According to DFT (PBEsol), 4H-Ge has a lattice constant a of 4.016 Å and a lattice constant c of 13.16 Å. Experimentally, it has a = 3.99, c = 13.107 Å (4-layer polytype, powder X-ray diffraction refinement).